Task: estimate the GGA-PBEsol result for TaCo$_{2}$Al [Fm-3m, #225] (uniaxial [110] strain of -0.75%).
Answer: total magnetic moment per atom 0.49 Bohr magnetons per atom
As measured, unstrained TaCo2Al (Fm-3m) has a saturation moment per atom of 0.375 μB.

Task: estimate the r²SCAN result for SrMoF$_{6}$ [P312, #149] ((11-20) plane strained biaxially by -0.8%).
Answer: total magnetic moment per atom 0.25 Bohr magnetons per atom

Q: What does HSE give for Cr$_{5}$Al [P4/mmm, #123] (remark: doubtful)?
A: The total magnetic moment per atom is 0.51 Bohr magnetons per atom.

Task: estimate the LDA result for NiZrF6 [R-3m] (on the lattice of PdZrF6).
Answer: total magnetic moment per atom 0.25 Bohr magnetons per atom

Q: What does GGA-PBEsol give for RuOF [P3m1]?
A: The total magnetic moment per atom is 0.27 Bohr magnetons per atom.

Task: estimate the OFR2 result for MgMnPt$_{2}$ [Pmmm, #47] (uniaxial [110] strain of +0.75%).
Answer: total magnetic moment per atom 0.00 Bohr magnetons per atom

Q: What does r²SCAN give for dicobalt silicide [P-62m, #189] (keeping the Pd$_{2}$Si lattice)?
A: The total magnetic moment per atom is 1.05 Bohr magnetons per atom.

Q: What does GGA-PBEsol give for TiCu [P2$_{1}$/m, #11] (keeping the TiPt lattice)?
A: The total magnetic moment per atom is 0.14 Bohr magnetons per atom.